Formula	Space group	Functional	Result	measured
τ-AlMn	P4/mmm	r2SCAN+rVV10	total magnetic moment per atom 1.3 Bohr magnetons per atom	-
brucite-type H2CoO2	-	rev-vdW-DF2	average volume per atom 8 Å^3/atom	-
Mn2Fe5NiB4	Pm	PET-OMat-S (machine-learned potential)	lowest optical phonon frequency at Γ (imaginary shown as negative) 114.4 cm-1	-
simple cubic elemental antimony	-	LDA	average volume per atom 28 Å^3/atom	volume 31.55 Å³/atom (diffraction)